First-principles data

According to r2SCAN, PdLi5 in No. 189 has a volume of 16.1 Å³/atom.

According to HISS, Ga2AgAu2 in No. 164 (remark: doubtful: it relaxed to a cell whose proportions differ from the given one's by over 8%) has a volume of 18.8 Å³/atom.

At the r2SCANh level, Hg2Mg2Se3Te in No. 160 ((11-20) biaxial strain, ε = -1%) shows a volume of 29.0 Å³/atom.

At the SevenNet-l3i5 (machine-learned potential) level, half-Heusler RhMnSb shows a volume of 19.0 Å³/atom. In experiments on RhMnSb (F-43m), the volume is 19.34 Å³/atom (diffraction).